{"compound": "LaNi₅Al₂", "space_group": "I4/mmm", "method": "r²SCAN", "remark": "without LO-TO splitting", "maximum zone-center phonon frequency (no LO-TO splitting) [cm⁻¹]": 389}
{"compound": "HgZn4Te4S", "space_group": "I-4", "method": "PET-OMAD-S (machine-learned potential)", "Debye temperature (elastic) [K]": 206.0}
{"compound": "Sc₂Se₂Te", "space_group": "Immm", "method": "evGW@r²SCAN", "calculated electronic band gap [eV]": 2.23}
{"compound": "BeZn₂Te₃", "space_group": "P3m1", "system": "under 2 GPa pressure", "method": "r²SCAN", "calculated smallest valence-to-conduction band gap at the same k-point [eV]": 2.436}
{"compound": "Be₄ZnSe₅", "space_group": "R3m", "method": "GGA-PBEsol", "calculated electronic band gap [eV]": 1.96}
{"compound": "rock-salt BaO", "system": "under 2 GPa pressure", "method": "DFT-LDA", "remark": "without LO-TO splitting", "maximum zone-center phonon frequency (no LO-TO splitting) [cm⁻¹]": 100, "experiment": "BaO (Fm-3m) at ambient pressure: highest zone-centre phonon = 146 cm⁻¹ (infrared TO mode)"}
{"compound": "VRh2Ga", "space_group": "Fm-3m", "method": "r²SCAN+SOC", "density of electronic states g(E) within roughly 0.2 eV on either side of the Fermi level [states/eV per atom]": 0.998, "largest atomic spin magnetic moment [μ_B]": 1.553, "max. abs. orbital moment on a single atom [μ_B]": 0.009}
{"compound": "Mg₂CdSc₆Hg₃", "space_group": "Cmmm", "method": "r²SCAN", "density of electronic states g(E) within roughly 0.4 eV on either side of the Fermi level [states/eV per atom]": 0.877}
{"compound": "Sr₂TiRuO₆", "space_group": "Fm3̄m", "method": "GGA-PBEsol", "remark": "doubtful: the cell and its end members may not have kept one structure", "ΔE_mix vs. Pm3̄m SrTiO₃ and Pm3̄m SrRuO₃ [meV/atom]": -36.34}
{"compound": "WMo2Cr", "space_group": "F-43m", "system": "-1.5% biaxial strain in the (001) plane", "method": "MACE-MPA-0 (machine-learned potential)", "remark": "without LO-TO splitting", "maximum zone-center phonon frequency (no LO-TO splitting) [cm⁻¹]": 267}
{"compound": "CsRbWF₆", "space_group": "P3m1", "method": "r²SCAN", "density of electronic states g(E) within roughly 0.2 eV on either side of the Fermi level [states/eV per atom]": 1.553}
{"compound": "Ti₃Fe₆InGa₂", "space_group": "Immm", "method": "GGA-PBEsol", "V/N [A^3/atom]": 12.4}
{"compound": "θ-Ni₂Si", "method": "r²SCAN", "V/N [A^3/atom]": 10.6, "experiment": "volume = 10.22 Å³/atom (diffraction)"}
{"compound": "YTiO", "space_group": "P4/nmm", "method": "TM", "V/N [A^3/atom]": 15.4}
{"compound": "Cu3Au-type Pt₃In", "system": "under biaxial strain of +1.6% in the (111) plane, other dimensions fixed", "method": "PET-OMAD-S (machine-learned potential)", "lowest ω_opt(Γ) (< 0 if imaginary) [cm⁻¹]": 97.05}
{"compound": "Zr₂NbAu", "space_group": "P4/mmm", "method": "HSE", "bulk modulus B0 [GPa]": 130}
{"compound": "V3Te", "space_group": "Pm-3m", "method": "DFT-LDA", "enthalpy of formation [eV atom⁻¹]": 0.04}
{"compound": "CuCNO", "space_group": "P6₃mc", "method": "MACE-MPA-0 (machine-learned potential)", "lowest ω_opt(Γ) (< 0 if imaginary) [cm⁻¹]": -149.8}
{"compound": "LaNi₃Ag₂", "space_group": "Cmmm", "method": "HSE", "enthalpy of formation [eV atom⁻¹]": -0.10}
{"compound": "Ti2Rh2BiAs", "space_group": "P-4m2", "method": "r²SCAN+D3(BJ)", "remark": "doubtful", "low-frequency dielectric constant": 27.0}
{"compound": "Ca₃CdO₄", "space_group": "Pmmm", "system": "-1% (001) biaxial strain", "method": "GGA-PBEsol", "total energy per atom referenced to zero strain [meV/atom]": 2.053, "half-trace of the in-plane stress tensor (compression negative) [GPa]": -2.494}
{"compound": "LaAuGa₂", "space_group": "R3̄m", "method": "r²SCAN+SOC", "density of electronic states g(E) within roughly 0.2 eV on either side of the Fermi level [states/eV per atom]": 0.427, "average vF [10⁵ m/s]": 5.948}
{"compound": "Ta₂PtCu₃", "space_group": "R3̄m", "method": "DFT-LDA", "density of electronic states g(E) within roughly 0.2 eV on either side of the Fermi level [states/eV per atom]": 1.127}
{"compound": "RuSi", "space_group": "F4̄3m", "method": "r²SCAN", "density ρ [g/cm^3]": 5.821, "average nearest-neighbor distance ⟨dNN⟩ [Å]": 2.287, "cell parameter a [Å]": 5.282, "smallest separation between any ruthenium atom and another atom [Å]": 2.287, "experiment": "RuSi (FeSi type, P213): density = 8.25 g/cm³"}